First-principles data

Q: What does DD-RSH-CAM give for MgTe [F-43m] (+0.8% biaxial strain in the (001) plane)?
A: The calculated E$_{gap}$ is 3.56 eV.
Experimentally, unstrained MgTe (F-43m) has a band gap of 3.6 eV.

Q: What does DFT-HSE06 give for In2Al2N3Sb [Pm] (+1.5% biaxial strain in the (100) plane)?
A: The calculated E$_{gap}$ is 0.00 eV.